First-principles data

Compound & Space group & Case & measured & Functional & Remark & Volume [Å^3/atom] \\
\hline
C12H10Cl2ZnN2O4 & P-1 & - & - & rVV10 & - & 10 \\
MgMo$_{5}$Te$_{8}$ & No. 216 & - & - & r2SCAN & - & 27 \\
MnNi2 & C2/m & +0.75% uniaxial strain along [010] & - & PBEsol & - & 11 \\
Ba$_{4}$MgO$_{5}$ & No. 87 & - & - & SCAN+rVV10 & - & 18 \\
AsSb & C2/m & - & AsSb (R-3m): volume = 25.35 Å³/atom (diffraction) & SevenNet-0 (machine-learned potential) & - & 27 \\
NaCl-type GaAs & - & - & GaAs (F-43m): volume = 22.59 Å³/atom (diffraction) & HSE06 & - & 19 \\
MnTe$_{2}$ & No. 64 & (001) in-plane biaxial strain of +0.8% & unstrained MnTe2 (Pa-3): volume = 27.89 Å³/atom (diffraction) & r2SCAN+rVV10 & - & 27 \\
ZnAl$_{2}$GeO$_{6}$ & No. 187 & - & - & r2SCAN & - & 10 \\
K2NiF4-type Ca$_{2}$GeO$_{4}$ & No. 139 & (001) in-plane biaxial strain of +1.5% & unstrained Ca2GeO4 (Pnma): volume = 14.46 Å³/atom (295 K, diffraction) & r2SCAN & - & 12 \\
Ti4WMn5 & P4/mmm & - & - & r2SCAN & doubtful & 13 \\
PdSi & No. 221 & - & PdSi (Pnma): volume = 14.65 Å³/atom (diffraction) & r2SCAN & - & 14 \\
C6H8O4 & P1 & +1.2% biaxial strain in the (010) plane & unstrained C6H8O4 (P1): volume = 9.21 Å³/atom (293 K, diffraction) & HSE06+D3 & - & 9 \\
Ni$_{2}$Pd$_{2}$Au$_{3}$In$_{2}$ & No. 2 & P$\bar{1}$ ordered phase, 57% dissimilar pairs & - & r2SCAN & - & 16 \\
hexagonal U$_{3}$O$_{8}$ & - & - & U3O8 (C222): volume = 15.08 Å³/atom (diffraction) & HSE06 & - & 15 \\
PbCdSe$_{2}$ & No. 156 & external pressure of 6 GPa & - & r2SCAN & - & 30 \\
FeMoB$_{2}$ & No. 38 & - & - & SevenNet-0 (machine-learned potential) & - & 9 \\